Computed values

| crystal | symmetry | system | functional | remark | result | lab value |
|---|---|---|---|---|---|---|
| GaAlO3 | R-3 | - | PBE+D3(BJ) | - | calculated smallest direct gap 3.954 eV | GaAlO3 (alloy, R-3c): band gap 6.45 eV (film, XPS energy-loss onset) |
| ordered InP0.5As0.5 | P3m1, No. 156 | - | LDA | doubtful | elastic stiffness constant C44 24.11 GPa; Hill-averaged Poisson ratio 0.299; Vickers hardness HV from an empirical formula 4.380 GPa; polycrystalline longitudinal elastic wave velocity vl 4.363 km/s; vt (polycrystal) 2.337 km/s; θD from the mean sound velocity 261.5 K | - |
| Li2VNbS6 | R-3, No. 148 | - | SevenNet-l3i5 (machine-learned potential) | - | lowest optical-branch frequency at the BZ center (negative for an imaginary mode) -167.9 1/cm | - |
| Zr2TiS3Se3 | P3m1, No. 156 | - | rSCAN | doubtful: the gap is so narrow that the bands may be inverted | effective mass of electrons 0.65 m_0 | - |
| GdRe4P12 | Im-3 | - | PBE+U | - | magnetization M 0.40 Bohr magnetons per atom | - |
| Pt3PdGe2Si2 | Pm, No. 6 | biaxially strained by +3% in the (001) plane | PBEsol | - | distance from germanium to the furthest atom in its first coordination sphere 3.061 Å; strain along the (001) plane normal -3.075 % | - |
| cubic perovskite SrNbO3 | Pm-3m | +2% uniaxial strain along [001], other dimensions held | PET-OMat-S (machine-learned potential) | - | energy difference ΔE with respect to the unstrained lattice 5.038 meV per atom; axial stress under uniaxial loading (tensile positive) 5.729 GPa | - |
| In2NP | P3m1, No. 156 | - | LDA | - | lowest optical-branch frequency at the BZ center (negative for an imaginary mode) 57.53 1/cm | - |